Computed values

We ran r2SCAN+DMFT at 600 K with no U on the anions on ZnNi9Si2AsO16 [R-3m] (double counting: following, bands: r2scan, kelvin: 600, wavelength: 5000) and found that its paramagnetic gap from the DMFT optics calculation is 0.0 eV, its DMFT reflectance at 5000 nm is 66 %, its DMFT absorption coefficient at 5000 nm is 11.3 per μm, its conductivity spectral weight from 0 to 0.5 eV in DMFT, normalised to its band-theory value is 11 %, its fraction of incident solar energy absorbed by the flat metal surface in DMFT is 89 % and its daylight transmittance of a 10 nm film of the metal from dynamical mean-field theory is 94 %.
We ran DFT (r2SCAN) on Ca3Cr2Si3O12 [Ia-3d] and found that its elastic shear modulus is 96 GPa and its Young's modulus (Y) is 240 GPa. Measurements on Ca3Cr2Si3O12 (Ia-3d) find a shear modulus of 92 GPa (uvarovite garnet).
We ran DFT (r2SCAN) on MgCdS2 [P-4m2] and found that its V/N is 24.0 Å^3/atom.
When Tl2PdAs4Se6S2 [P-1] is calculated with r2SCAN+rVV10, the V/N is 26.1 Å^3/atom.
We ran DFT (r2SCAN) on Li2BaY4Te6 [P3m1] and found that its formation enthalpy is -1.52 eV atom⁻¹.
We ran DFT (r2SCAN) on MnFeCo4 [P3m1] and found that its magnetic moment is 2.30 μB per atom.
When CsSrAsO3 [P213] (temperature: 300) is calculated with hybrid DFT (HSE06), the lattice thermal conductivity along the c axis at 300 K (BTE, HSE06) is 0.63 W m⁻¹ K⁻¹.
When the (100) surface plane of Cs2BaW2O8 [C2/c] is calculated with DFT (r2SCAN), the ionization energy is 5.40 eV.
When LiGaGeO4 [P4122] is calculated with DFT (r2SCAN), the bulk modulus is 171 GPa.
We ran DFT (PBEsol) on TlTiSe2 [P63/mmc] and found that its V/N is 22.6 Å^3/atom.
We ran DFT (r2SCAN) on Cs5SnP3 [P21/c] and found that its formation enthalpy is -0.47 eV atom⁻¹.
We ran r2SCAN+rVV10 on Pb3Sn [P63/m] and found that its mass per unit volume is 10.40 g/cm3, its E_hull (compound itself excluded from the hull) is 60 meV/atom, its atomization energy per atom is 3.13 eV atom⁻¹ and its DOS(E_F) is 0.51 per eV per atom.
We ran DFT (r2SCAN) on Tc [Pm-3n] and found that its V/N is 14.4 Å^3/atom. Measurements on Tc (P63/mmc) find a volume of 14.30 Å³/atom (diffraction).
We ran DFT (r2SCAN) on LiAl2PS2 [I-4m2] and found that its magnetic moment is 0.00 μB per atom.
We ran r2SCAN, with independent particles on WFe2B2 [P4/mbm] and found that its extinction coefficient k of the film at 193 nm is 2.13, its film refractive index at 193 nm is 2.03 and its thickness giving an optical density (OD) of 3 at a wavelength of 193 nm is 49 nm.
When Nb2VMoSe6 [P6322] (temperature: 300) is calculated with DFT (r2SCAN), the four-phonon contribution to the total scattering rate of heat-carrying phonons at 300 K (BTE, r2SCAN) is 2.3 % and the κ-weighted median phonon MFP (r2SCAN, BTE, 300 K) is 59.2 nm.
We ran DFT (r2SCAN) on Sr2NbO4 [I4/mmm] and found that its magnetic moment is 0.00 μB per atom.
When LiTi3N4 [C2/m] is calculated with DFT (r2SCAN), the formation enthalpy is -1.73 eV atom⁻¹.
When BaNbO2N [Pmc21] is calculated with DFT (r2SCAN) (remark: without LO-TO splitting), the highest-frequency Γ mode without LO–TO splitting is 938 1/cm.
When Be4GeTe5 [P3m1] is calculated with HSEsol, the magnetic moment is 0.00 μB per atom.
We ran DFT (r2SCAN) on GaZr4N3 [P63/mmc] and found that its formation enthalpy is -1.61 eV atom⁻¹.
When TiV2C3 [P-3m1] is calculated with DFT (PBEsol), the bulk modulus is 308 GPa.
When N2S4O2 [P-1] is calculated with hybrid DFT (HSE06), the calculated minimum direct energy gap is 3.28 eV.
When Ti3Ru3SiP2 [P-62m] is calculated with r2SCAN+rVV10, the elastic shear modulus is 113 GPa and the Young's modulus (Y) is 292 GPa.